DFT results

## Li₂MnCl₄ (I-42m), spins up-up-down
DFT-HSE06 results
calculated bandgap: 5.90 eV

## CaFeSi₂ (Cmcm)
BEEF-vdW results
calculated bandgap: 0.00 eV

## ordered Sb₂S₀.₅Se₀.₅Te₂ (Cm)
PET-MAD-S 1.6+D3(BJ) (machine-learned potential) results
lowest zone-centre optic mode frequency (negative when imaginary): 35.09 1/cm

## Ba₄NiAu (C2/m)
DFT-PBEsol results
ΘD (elastic): 105.0 K

## Ag5Tl3 (C2/m), on the lattice of Ag5Al3
DFT-r2SCAN results
density of states within about 0.2 eV of the Fermi energy: 0.243 states/eV per atom

## CdCr2SnO6 (R3)
DD-RSH-CAM results
largest local magnetic moment (spin contribution): 2.669 μ_B

## V₂CrSi₆ (C222), +2% biaxial strain in the (100) plane
DFT-r2SCAN results
remark: doubtful
E(ε) − E(0): 14.23 meV atom⁻¹

## ordered In₀.₃₇₅Ga₀.₅Al₀.₁₂₅P (Pm)
DFT-r2SCAN results
enthalpy of formation: -0.45 eV per atom

## ordered In₁.₅Al₀.₅O₃ (Cmc2₁), on the lattice of Lu3AlO6
DFT-r2SCAN results
calculated Eg^dir: 0.812 eV

## ThFe₂Si₂ (I4/mmm), -1.2% uniaxial strain along [100]
PET-OMat-S (machine-learned potential) results
lowest zone-centre optic mode frequency (negative when imaginary): 129.4 1/cm

## Rh₄AuMg₃ (Cmmm)
PET-MAD-S 1.6 (machine-learned potential) results
V/N: 14.9 Å3/atom

## ScLaRu₂O₆ (C2/m)
PBEsol+DMFT results
maximum long-time d-shell magnetic moment in the paramagnetic phase: 0.389 μ_B
maximum equal-time d-shell moment: 1.460 μ_B
m*/m_band: 1.480

## ordered Cd₀.₅Zn₀.₅Se₀.₂₅Te₀.₇₅ (Amm2)
PET-OMat-S+D3(BJ) (machine-learned potential) results
enthalpy of formation: -0.40 eV per atom

## Pd2CoNiGe2 (P-4m2)
MACE-MPA-0 (machine-learned potential) results
enthalpy of formation: -0.39 eV per atom

## K₃In₂Br₅ (I4/mmm), -3.6% biaxial strain in the (100) plane, other dimensions held
DFT-r2SCAN results
conduction-band effective mass: 0.33 m_0

## beta-bismuth(III) oxide
DFT-HSE06 results
V/N: 17.6 Å3/atom
experiment: volume 16.91 Å³/atom (diffraction)

## Mn₇NiN₂ (P4/mmm)
MACE-MPA-0 (machine-learned potential) results
remark: without LO-TO splitting
highest-frequency Γ mode without LO–TO splitting: 672 1/cm

## low quartz (silica)
HSE06@PBE results
calculated Eg^dir: 7.969 eV
experiment: SiO2 (P42/mnm): optical gap 8.75 eV (single crystal, 290 K, optical absorption threshold)

## Co₂PtNi₃ (P3m1)
TASK results
density of states within about 0.2 eV of the Fermi energy: 1.074 states/eV per atom
spin polarization near the Fermi level: -76.07 %
largest local magnetic moment (spin contribution): 2.038 μ_B

## HfTaNb₂O₈ (C2/m)
DFT-PBEsol results
V/N: 11.9 Å3/atom

## Mg₂CdSn₃O₆ (Cm), +4.5% shear strain between [100] and [010]
rev-vdW-DF2 results
conduction-band effective mass: 0.30 m_0

## BaSn (Cmcm)
mBEEF results
calculated bandgap: 0.00 eV

## ordered Cd₀.₆Zn₀.₄Se₀.₈Te₀.₂ (Imm2)
DFT-r2SCAN results
hole conductivity effective mass (directional harmonic mean): 0.530 m_0
VRH shear modulus G: 19.32 GPa
Hill Young's modulus EH: 51.59 GPa
polycrystalline Poisson's ratio ν (Hill average): 0.335
vL (polycrystal): 3.747 km/s

## Ba₂PbAl (R3m)
WC results
density of states within about 0.2 eV of the Fermi energy: 0.738 states/eV per atom
⟨vF⟩: 3.469 10⁵ m/s